Simulation summary

* SbSiTe3 (space group R-3), temperature: 300, bands: hse06, carriers: electrons, doping: 19: phonons at Γ and the response to a field (r2SCAN+rVV10) ε_static as supplied to AMSET 33.4, effective polar optical phonon energy ħω_po 17 meV
* RbNbTeO6 (103) (space group Imma): r²SCAN (remark: may be polar) E_surf 1.1 J m⁻²
* KNd(CO3)2 (space group Pc): r2SCAN+rVV10 pressure derivative of the average refractive index (dn/dP) 6.89 10⁻³ per GPa, max. AOFM for longitudinal acoustic waves 2.70 10⁻¹⁵ s³/kg, maximum Brillouin figure of merit n⁷p²/(ρv) 126.2 10⁻⁹ m² s/kg
* HfZr5N5 (space group C2/m), (201) surface: r²SCAN E_surf 2.0 J m⁻²
* Pr3TbO6 (space group R-3): r²SCAN formation energy from the elements -3.6 eV atom⁻¹
* PrNi2Bi2 (space group P4/nmm), (110) surface, no spin: r2SCAN+rVV10 E_surf 1.0 J m⁻²
* MgAg5 (space group Cmmm): r²SCAN theoretical band gap 0.0 eV
* Tl2CdSnTe4 (321) (space group I-42m): r²SCAN E_surf 0.2 J m⁻²
* MgAl2Si2 (space group P-3m1): optB86b-vdW mass per unit volume 2.33 g/cc, ΔE vs. competing phases 24 meV/atom, density of states at the Fermi level 0.19 per eV per atom
* Mg8ZnN6 (space group P6_3/mcm): r²SCAN mass per unit volume 3.07 g/cc, ΔE vs. competing phases 51 meV/atom, cohesive energy 3.71 eV atom⁻¹
* Ti3PtC (space group Cmcm): r2SCAN, intrinsic part, bands filled at 300 K σSH (r2SCAN) -10 ħ/e S/cm, r2SCAN spin Hall conductivity with spin polarization parallel to the spin current 188 ħ/e S/cm
* SrCa2Mg (space group P4mm): r²SCAN r2SCAN electron-phonon resistivity at 300 K in the lowest-resistivity direction, including any SOC correction 14.55 uOhm cm
* Ca2Pd2Sn (space group C2/c): r²SCAN mass per unit volume 5.99 g/cc, ΔE vs. competing phases -8 meV/atom, cohesive energy 3.94 eV atom⁻¹, density of states at the Fermi level 0.63 per eV per atom
* A15 V3Co: r2SCAN+rVV10 formation energy from the elements -0.2 eV atom⁻¹
* CaGa2Te4 (space group Cccm): r²SCAN lattice thermal conductivity along the most conductive direction at 300 K (BTE, r2SCAN) 1.88 W/(m·K)
* Ag4SbSe5 (space group I4/m), start: PBEsol: G0W0@PBEsol PBEsol+G0W0 quasiparticle lifetime of electrons 2 eV above the Fermi level 14.1 fs, electron IMFP at 2 eV from PBEsol-based G0W0 9.0 nm, quasihole lifetime at 2 eV from one-shot GW on top of PBEsol 3.3 fs, hole IMFP at 2 eV from PBEsol-based G0W0 1.4 nm, electron IMFP at 5 eV from PBEsol-based G0W0 1.4 nm
* orthorhombic La2TiO5 (210): r²SCAN ionization energy 6.1 eV
* Sc2SbS (space group R-3m): r2SCAN+rVV10 G-modulus 55 GPa, Young's modulus E 135 GPa
* YGa3N4 (space group Cm): HSE net magnetic moment μ 0.0 Bohr magnetons per atom
* Cu2Sb-type dimanganese antimonide: r²SCAN (remark: the magnetic order is undecided) maximum local magnetic moment 4.25 Bohr magnetons, magnetization 0.18 T, magnitude of the spin polarisation P at the Fermi energy 49 %, energy advantage of parallel spin alignment over the best alternative arrangement -71 meV per magnetic atom [measured: ordered moment = 3.87 μB (single crystal, for Mn, single-crystal neutron diffraction extrapolated to 0 K), saturation magnetisation = 0.29 T (293 K)]
* calcium metavanadate (space group C2/m): HSE theoretical band gap 4.1 eV
* Cu2AlBS4 (space group I-4): HSEsol net magnetic moment μ 0.0 Bohr magnetons per atom
* HfZr4C4 (space group C2/m), (101) surface: r²SCAN E_surf 1.9 J m⁻²
* ilmenite-type zinc metastannate: r²SCAN lattice contribution to the thermal conductivity along a at 300 K (Boltzmann transport, r2SCAN functional) 7.61 W/(m·K), κL along b at 300 K (r2SCAN, phonon BTE) 7.61 W/(m·K), lattice thermal conductivity κL in the c direction at 300 K from the phonon BTE with the r2SCAN functional 5.94 W/(m·K), phonon MFP at 50% of cumulative κL at 300 K from the Boltzmann transport equation with r2SCAN 47.2 nm, mean κ_lat at 300 K with no phonon–isotope scattering (r2SCAN phonon BTE) 7.14 W/(m·K), four-phonon contribution to the total scattering rate of heat-carrying phonons at 300 K (r2SCAN) 12 %